Calculated properties

Within DFT-PBE, B2 NiAl (+3.6% uniaxial strain along [001]) (remark: without LO-TO splitting) is found to have a top zone-centre optical mode of 289 1/cm.
Within MACE-MPA-0+D3(BJ) (machine-learned potential), HfSSe (space group P3m1) (-3.6% biaxial strain in the (0001) plane, other dimensions held) (remark: without LO-TO splitting) is found to have a top zone-centre optical mode of 334 1/cm.
ReO3-type WO₃ (-3% uniaxial strain along [110], other dimensions held) was studied in vdW-DF-C09 (remark: without LO-TO splitting), where its top zone-centre optical mode equals 694 1/cm.
A 2D sheet of SnCdSSe was studied in DFT-PBEsol (remark: without LO-TO splitting), where its top zone-centre optical mode equals 270 1/cm.
In experiments on Si3N4 (P63/m), the highest zone-centre phonon is 1047 cm⁻¹ (Raman). willemite-II Si3N4 (space group I-43d) was studied in MACE-MPA-0 (machine-learned potential) (remark: without LO-TO splitting), where its top zone-centre optical mode equals 919 1/cm.
Within GFN1-xTB (tight binding), Ga₂Al₄PAs₅ (space group Cm) (remark: without LO-TO splitting) is found to have a top zone-centre optical mode of 399 1/cm.
Within PET-OMAD-S (machine-learned potential), ordered In₀.₅Ga₀.₅P₀.₅As₀.₅ (space group P3m1) (at 3 GPa) (remark: without LO-TO splitting) is found to have a top zone-centre optical mode of 328 1/cm.
Within SevenNet-0 (machine-learned potential), ordered Hf₀.₅Zr₀.₅Ge₀.₅Sn₀.₅O₄ (space group I-4) (remark: without LO-TO splitting) is found to have a top zone-centre optical mode of 703 1/cm.
Within PET-MAD-S 1.6 (machine-learned potential), AlBN₂ (space group R3m) (-1% biaxial strain in the (0001) plane) (remark: without LO-TO splitting) is found to have a top zone-centre optical mode of 1051 1/cm.
Ge₂BC₂ (space group I4/mmm) was studied in DFT-PBE (remark: without LO-TO splitting), where its top zone-centre optical mode equals 1533 1/cm.
CaHgBi (space group F-43m) (on the lattice of CaAuBi) was studied in PET-MAD-S 1.6 (machine-learned potential) (remark: without LO-TO splitting), where its top zone-centre optical mode equals 167 1/cm.
Within DFT-PBE, La₂SSe₂ (space group P-6m2) (-1% biaxial strain in the (10-10) plane) (remark: without LO-TO splitting) is found to have a top zone-centre optical mode of 306 1/cm.
CdSn3O4 (space group P4mm) was studied in rev-vdW-DF2 (remark: without LO-TO splitting), where its top zone-centre optical mode equals 511 1/cm.
In the lab, unstrained Cu3TeS3Cl (R3m) shows a highest zone-centre phonon of 359 cm⁻¹ (powder, Raman). Within DFT-PBE, Cu3TeS3Cl (space group R3m) (-0.8% biaxial strain in the (0001) plane) (remark: without LO-TO splitting) is found to have a top zone-centre optical mode of 341 1/cm.
Measurements on unstrained MgF2 (P42/mnm) find a highest zone-centre phonon of 515 cm⁻¹ (polarized Raman scattering at room temperature). tetragonal MgF₂ (-0.5% biaxial strain in the (001) plane) was studied in DFT-PBEsol (remark: without LO-TO splitting), where its top zone-centre optical mode equals 514 1/cm.
MgCd₂S₂Se (space group P3m1) (-1.6% biaxial strain in the (11-20) plane) was studied in MACE-MPA-0 (machine-learned potential) (remark: without LO-TO splitting), where its top zone-centre optical mode equals 332 1/cm.
Measurements on ZrGeO4 (I41/a) find a highest zone-centre phonon of 802 cm⁻¹ (powder, Raman spectroscopy). Within DFT-PBEsol, ZrGeO₄ (space group I-4m2) (remark: without LO-TO splitting) is found to have a top zone-centre optical mode of 717 1/cm.
Within Stillinger-Weber (force field), ordered Cd₀.₅Zn₀.₅Se₀.₅Te₀.₅ (space group R3m) (+1.5% uniaxial strain along [1-100], other dimensions held) (remark: without LO-TO splitting) is found to have a top zone-centre optical mode of 294 1/cm.
ZnSnO₂ (space group P4mm) was studied in vdW-DF-cx (remark: without LO-TO splitting), where its top zone-centre optical mode equals 516 1/cm.
TiNb₂TaC₄ (space group P2/m) (+3.6% uniaxial strain along [010], other dimensions held) was studied in DFT-r2SCAN (remark: without LO-TO splitting), where its top zone-centre optical mode equals 697 1/cm.
Within PET-OMat-S (machine-learned potential), MnFe₂PtNi₁₂ (space group R-3m) (remark: without LO-TO splitting) is found to have a top zone-centre optical mode of 293 1/cm.
ordered HgS₀.₆Se₀.₄ (space group I-4m2) was studied in DFT-PBEsol (remark: without LO-TO splitting), where its top zone-centre optical mode equals 258 1/cm.
MgCoO₃ (space group Pm-3m) was studied in PET-OMat-S (machine-learned potential) (remark: without LO-TO splitting), where its top zone-centre optical mode equals 622 1/cm.
Pb₃SSe₂ (space group P-3m1) was studied in MACE-MPA-0 (machine-learned potential) (remark: without LO-TO splitting), where its top zone-centre optical mode equals 225 1/cm.
Within DFT (LDA), Li₂SnMoO₆ (space group R-3) (-3% biaxial strain in the (0001) plane) (remark: without LO-TO splitting) is found to have a top zone-centre optical mode of 865 1/cm.
WReO₆ (space group P4/mmm) was studied in PET-MAD-S 1.6 (machine-learned potential) (remark: without LO-TO splitting), where its top zone-centre optical mode equals 896 1/cm.
AlAsO4 (space group I-4) (-3% uniaxial strain along [001]) was studied in DFT-PBEsol (remark: without LO-TO splitting), where its top zone-centre optical mode equals 947 1/cm.
Within SevenNet-l3i5 (machine-learned potential), Nb2PtCu (space group P4/mmm) (remark: without LO-TO splitting) is found to have a top zone-centre optical mode of 238 1/cm.
In₃AlGa₂As₆ (space group P31m) was studied in DFT-PBE (remark: without LO-TO splitting), where its top zone-centre optical mode equals 319 1/cm.
Measurements on unstrained AlSb (F-43m) find a highest zone-centre phonon of 319 cm⁻¹ (infrared reststrahlen reflectivity). AlSb (+1.5% biaxial strain in the (111) plane) was studied in DFT-PBEsol (remark: without LO-TO splitting), where its top zone-centre optical mode equals 308 1/cm.
Within MACE-MPA-0 (machine-learned potential), Ba₂IrO₄ (space group I4/mmm) (+3% uniaxial strain along [100]) (remark: without LO-TO splitting) is found to have a top zone-centre optical mode of 525 1/cm.
Within SevenNet-l3i5 (machine-learned potential), Sn2GeSiO6 (space group R3) (remark: without LO-TO splitting) is found to have a top zone-centre optical mode of 708 1/cm.